Compound; Space group; System; Theory; Remark; Result; experimental value
Ta3Si2; P4/mbm, no. 127; nickel dopant on a silicon site, 1 of 12 replaced; r2SCAN+rVV10; -; near-Fermi-level density of states (DOS, window half-width ≈ 0.4 eV) 0.401 states/eV per atom; -
Sn3Si5C3Ge5; Pm; P substituting for Ge (site 1 of 5), 1 in 10; HSE; -; near-Fermi-level density of states (DOS, window half-width ≈ 0.4 eV) 0.111 states/eV per atom; -
hexagonal LaPO4; -; germanium dopant on a phosphorus site, 1 of 6 replaced; DD-r2SCANH; -; "M_tot per cell 1 Bohr magnetons; maximum atom-resolved spin moment 0.225 Bohr magnetons"; -
M-YTaO4(110) surface; -; 14.2 Å slab; DFT-LDA; -; calculated energy gap 3.88 eV; bulk YTaO4 (C2/c): optical gap 5.0 eV (single crystal, absorption edge from Tauc plots of polarized transmittance)
Sr4CrFeO6; C2/m, no. 12; -; TM; "not the ground state; doubtful: the run may have ended in a false, metastable or unconverged electronic or spin state"; maximum atom-resolved spin moment 3.275 Bohr magnetons; -
BaMgGe; P213; -; r2SCAN+D3(BJ)-ATM; -; volume per atom 31.4 Å³/atom; BaMgGe (P4/nmm): volume 28.42 Å³/atom (diffraction)
InBiO2; R-3m; -; SevenNet-l3i5 (machine-learned potential); -; volume per atom 17.3 Å³/atom; -
M-type LuTaO4; C2/c, no. 15; -; B1WC; -; "calculated largest Eg near the Fermi energy 5.535 eV; calculated E_LUMO − E_HOMO 5.535 eV"; -
SnGe2; I41/amd; (001) surface, 18.0 Å film, hydrogen-capped; mBEEF; -; E_vac − E_VBM 4.73 eV; -
SrPt3; R-3m, no. 166; neutral strontium vacancy defect (20-fold site), 36 atoms per supercell; HSE; -; near-Fermi-level density of states (DOS, window half-width ≈ 0.4 eV) 0.421 states/eV per atom; -
Lu2Si2O7; P21/m, no. 11; -; HSE; -; "calculated largest Eg near the Fermi energy 6.840 eV; calculated E_LUMO − E_HOMO 6.840 eV"; Lu2Si2O7 (C2/m): optical gap 7.15 eV (10 K, exciton peak in synchrotron VUV luminescence excitation)
Cd5ZnS4Se2; Cm, no. 8; neutral cadmium vacancy defect (site 2 of 5), 24-site supercell, all Δμ = 0 relative to the elemental phases; r²SCAN; -; formation enthalpy 4.00 eV; -
YPt2Ga(11-20) surface; P63/mmc, no. 194; 10.8 Å slab; r2SCAN-L; doubtful: it includes the strain energy of another functional's geometry; surface energy 1.28 J/m2; -
CsRbTlBi(010) surface; Imm2, no. 44; 9.4 Å slab; r²SCAN; -; surface energy 0.24 J/m2; -
MnFe5Al6(010) surface; Cmmm, no. 65; 6.1 Å slab; GGA-PBEsol; -; "mean nearest-neighbor separation 2.444 Å; slab thickness between the outermost nuclei 4.351 Å; shortest interatomic distance 2.416 Å"; -
ZrMnGe(010) surface; Pnma, no. 62; 5.6 Å slab; r²SCAN; -; magnetic moment 0.90 μ_B/atom; -